{"formula": "Be4Zn2Se5Te", "sg": "P3m1", "case": "+0.5% biaxial strain in the (0001) plane", "xc": "DFT-HSE06", "volume [Å³ per atom]": 20.1}
{"formula": "Ca2PbO3", "sg": "P-3m1, No. 164", "xc": "DFT-PBEsol", "Debye temperature (elastic) [K]": 427.1}
{"formula": "zincite (zinc(II) oxide)", "xc": "DFT-HSE06", "calculated minimum direct band gap [eV]": 2.347, "experiment": "band gap = 3.2 eV (wurtzite)"}
{"formula": "MgHg2SeTe2", "sg": "Immm, No. 71", "case": "in the MgCd2SeTe2 lattice", "xc": "DFT-PBEsol", "density of states N(E) averaged over approximately E_F ± 0.2 eV [states/eV per atom]": 0.439}
{"formula": "LiHg2TlTe4", "sg": "P1, No. 1", "xc": "DFT-HSE06", "calculated E_g [eV]": 0.54}
{"formula": "MnAg3", "sg": "P4/nmm, No. 129", "xc": "MS-B86bl", "net spin moment [Bohr magnetons per atom]": 0.96}
{"formula": "RuInO4", "sg": "P2_1/c, No. 14", "xc": "DFT-HSE06", "largest local spin magnetic moment μ_spin [μ_B]": 2.131}
{"formula": "LaCu3Al2", "sg": "P6/mmm, No. 191", "xc": "MS-PBEl", "formation energy per atom [eV per atom]": -0.34}
{"formula": "CdZnS2", "sg": "P3m1, No. 156", "case": "under biaxial strain of -1% in the (0001) plane", "xc": "DFT-PBEsol", "direction-averaged hole mass m_h (harmonic mean) [m_e]": 0.425, "E_strain [meV per atom]": 1.826, "average in-plane stress (tensile positive) [GPa]": -1.155}
{"formula": "Ta4MoSi3", "sg": "I4/mcm", "xc": "DFT-r2SCAN", "volume [Å³ per atom]": 15.5}
{"formula": "HgCdTe2", "sg": "R3m, No. 160", "xc": "DFT-r2SCAN", "remark": "doubtful: the gap is so narrow that the bands may be inverted", "direction-averaged hole mass m_h (harmonic mean) [m_e]": 0.061}
{"formula": "palmierite-type strontium orthovanadate", "xc": "DFT-r2SCAN", "volume [Å³ per atom]": 14.1, "experiment": "volume = 14.10 Å³/atom (diffraction)"}
{"formula": "BaSrAl4O8", "sg": "P-31m", "xc": "DD-r2SCANH", "calculated E_g [eV]": 7.96}
{"formula": "Sn3S2Te4", "sg": "P3m1, No. 156", "xc": "vdW-DF-C09", "density of states N(E) averaged over approximately E_F ± 0.2 eV [states/eV per atom]": 0.411}
{"formula": "Co3Ge", "sg": "Cmcm", "case": "spins alternating (001) planes", "xc": "SOGGA11", "density of states N(E) averaged over approximately E_F ± 0.2 eV [states/eV per atom]": 2.222, "largest local spin magnetic moment μ_spin [μ_B]": 0.556, "energy relative to the ferromagnetically initialized state [meV per Co atom]": 101.5}
{"formula": "MnCoPtAl", "sg": "F-43m, No. 216", "case": "under biaxial strain of +1% in the (110) plane", "xc": "vdW-DF2", "density of states N(E) averaged over approximately E_F ± 0.2 eV [states/eV per atom]": 0.207, "average electron speed at the Fermi level [10⁵ m/s]": 7.787, "spin polarization near E_F [%]": 95.42, "largest local spin magnetic moment μ_spin [μ_B]": 3.474}